Calculated properties

With rigid-ion Morse (force field), we obtain for GeSi3O8 [P-4] (+2.4% biaxial strain in the (001) plane) (remark: doubtful) a V/N of 18.2 A^3/atom.
Calculations on WReO$_{6}$ [Pmma, no. 51] with PET-OMAD-S (machine-learned potential) yield a V/N of 13.5 A^3/atom.
Calculations on rock-salt SrSe (8 GPa) with PBEsol+D3(BJ) yield a V/N of 25.3 A^3/atom. Experimentally, SrSe (Fm-3m) at ambient pressure has a volume of 30.23 Å³/atom (diffraction).
Calculations on PtNi3 [Pmmm] with PET-OMat-S (machine-learned potential) yield a V/N of 12.1 A^3/atom.